Calculated properties

We ran SevenNet-0 (machine-learned potential) on Zn6S2SeTe3 (Cm) and found that its cell volume per atom is 25 Å3/atom.
We ran r²SCAN on fcc Pt and found that its cell volume per atom is 15 Å3/atom. Measurements on Pt (Fm-3m) find a volume of 15.08 Å³/atom (diffraction).
When CuZn5Te6 (P3m1) is calculated with PET-OMat-S (machine-learned potential), the cell volume per atom is 29 Å3/atom.
When CoNi3Si8 (R-3m) (-0.5% biaxial strain in the (0001) plane) is calculated with GFN1-xTB (tight binding), the cell volume per atom is 14 Å3/atom.
We ran GFN1-xTB (tight binding) on ordered In0.5Ga0.25Al0.25P (Cm) and found that its cell volume per atom is 24 Å3/atom.
We ran MACE-MPA-0 (machine-learned potential) on RhCo3Pt (R3m) and found that its cell volume per atom is 13 Å3/atom.
When MoCrO6 (Amm2) (-0.75% biaxial strain in the (001) plane) is calculated with r²SCAN, the cell volume per atom is 14 Å3/atom.
When CaAl2ZrO6 (I-42m) (at 5 GPa) is calculated with PBEsol, the cell volume per atom is 10 Å3/atom.
We ran PBEsol on Pt2PdNiSi4 (Pm) (+1% biaxial strain in the (100) plane) and found that its cell volume per atom is 14 Å3/atom.
We ran PET-OMat-S (machine-learned potential) on Te3MoO12 (Cmmm) and found that its cell volume per atom is 14 Å3/atom.
When ordered PbZr0.5Ti0.5O3 (Pmm2) (+1% biaxial strain in the (001) plane) is calculated with MACE-MPA-0 (machine-learned potential), the cell volume per atom is 15 Å3/atom.
We ran rev-vdW-DF2 on NbReS2Se2 (P-6m2) and found that its cell volume per atom is 19 Å3/atom.